Computed values

Cu3Mg2CdAs4 [P-42m, #111], on the lattice of Cu3Mg2CdP4; TPSS; density of states within about 0.2 eV of the Fermi level: 0.414 states/eV per atom
ZrS2, freestanding sheet; r2SCAN; lattice constant a: 3.691 Å; mean distance to the nearest neighbour: 2.570 Å; height between the outermost atoms: 2.872 Å; shortest distance from Zr to its first shell of neighbours: 2.570 Å; longest distance from Zr to its first shell of neighbours: 2.570 Å
γ-CuBr; LDA+SOC; calculated smallest direct gap: 0.334 eV [measured: band gap 2.98 eV (zincblende)]
CdZn3Se4 [Pmm2]; GLLB-SC; calculated smallest direct gap: 1.756 eV [measured: CdZn3Se4 (alloy, F-43m): band gap 2.46 eV (film, 15 K, photoluminescence)]
TaB2 [P6/mmm, #191], on the lattice of VB2; optB88-vdW (remark: without LO-TO splitting); top optical phonon: 905 cm⁻¹
CuCo2AlO4 [C2/m, #12], at 12 GPa; LDA; volume: 9.1 Å³ per atom
Pb2ZrNbO6 [P4mm, #99], +1.2% biaxial strain in the (001) plane; PBEsol (remark: doubtful: the average over energy may be far from the value at the Fermi level itself, and can even change the other way); density of states within about 0.2 eV of the Fermi level: 0.318 states/eV per atom
Ge3Si3N8 [Pm, #6], +3% shear strain between [100] and [010]; PET-MAD-S 1.6 (machine-learned potential); energy relative to the unstrained cell: 2.587 meV/atom; shear stress: 2.486 GPa
TaNbW2S8 [Cmmm, #65]; LDA; longest distance from W to its first shell of neighbours: 2.437 Å
Cs4HfSnCl12 [R-3m, #166]; PBEsol (remark: doubtful); hole mass (harmonic mean over directions): 1.750 m_e
NaNb4O5F [P4/mmm, #123], -1% biaxial strain in the (001) plane; WC; density of states within about 0.4 eV of the Fermi level: 0.240 states/eV per atom
EuCu [Pm-3m]; r2SCAN (remark: doubtful); density of states within about 0.2 eV of the Fermi level: 1.191 states/eV per atom; spin polarisation near the Fermi level: 47.60 %
Zr3Ti3In2C2 [P-4m2, #115]; PBEsol (remark: doubtful: it includes the strain energy of another functional's geometry); energy of formation: -0.57 eV per atom
SnGe3S4 [C2/m, #12], -3% biaxial strain in the (001) plane, other dimensions held; PBEsol; energy relative to the unstrained cell: 21.61 meV/atom; mean in-plane stress, positive in tension: -5.599 GPa
Ca3NAs [Pnma], +1.5% biaxial strain in the (010) plane; PET-MAD-S 1.6 (machine-learned potential); volume: 21.8 Å³ per atom [measured: unstrained Ca3NAs (Pnma): volume 21.59 Å³/atom (diffraction)]
α-Ti [P6_3/mmc, #194]; rev-vdW-DF2; lowest optical phonon at the zone centre (negative if imaginary): 110.2 cm⁻¹